* InGaBi2O8 (P-1): MACE-MPA-0 (machine-learned potential) B0 121 GPa
* Ti3Cd2 (R-3m): DFT (r2SCAN) lowest q = 0 optical phonon frequency ν_opt (minus sign if imaginary) 104.6 cm⁻¹
* BaSrPb4As4 (P2/m): HSEsol (remark: doubtful: the gap is so narrow that the bands may be crossed or inverted) calculated smallest direct gap 0.067 eV
* CoGa2Se4 (I-42m), +0.75% biaxial strain in the (001) plane: HISS mean atomic volume 24 Å^3/atom
* Lu2Co2Al (Immm): hybrid DFT (HSE06) E_form -0.2 eV atom⁻¹
* CsCl-type ruthenium aluminide: DFT-PBEsol mean atomic volume 13 Å^3/atom; vs expt.: volume = 13.39 Å³/atom (diffraction)
* PtS2Cl2 (C2/m), uniaxially strained by +2.4% along [010]: vdW-DF3-opt2 mean atomic volume 21 Å^3/atom
* TiSnTe4 (P3m1), (0001) in-plane biaxial strain of +1.5%: hybrid DFT (HSE06) DOS near EF (about ±0.2 eV) 0.212 states/eV per atom
* PtNi3 (R-3m): PBEsol+DMFT max. long-lived d moment (PM state) 0.329 μB, instantaneous d-shell moment (maximum over sites) 1.057 μB, m*/m_band 2.010
* YNi3Cu2 (P6/mmm), (0001) in-plane biaxial strain of +0.75%: DFT (r2SCAN) mean atomic volume 14 Å^3/atom
* CsCuCdS2 (Cmme): TPSS (remark: doubtful: it includes the strain energy of another functional's geometry) E_form -0.7 eV atom⁻¹
* Sn3InO (Pm-3m), (001) in-plane biaxial strain of -1%: DFT-PBEsol (remark: without LO-TO splitting) ω_max(Γ) 97 cm⁻¹
* Y6Al2O (Fm-3m): revTPSS (remark: doubtful: it includes the strain energy of another functional's geometry) E_form -0.8 eV atom⁻¹
* GaSb2O4Br (P4/mmm): TASK directional harmonic mean hole mass ⟨1/mh*⟩⁻¹ 0.699 mₑ, median photon energy of the optical transitions 7.027 eV
* Hf3Rh6ZnGa2 (Immm): vdW-DF-C09 DOS near EF (about ±0.4 eV) 0.548 states/eV per atom
* LiCa2AgBr6 (R3), uniaxially strained by +3% along [1-100]: hybrid DFT (HSE06) lowest q = 0 optical phonon frequency ν_opt (minus sign if imaginary) 34.14 cm⁻¹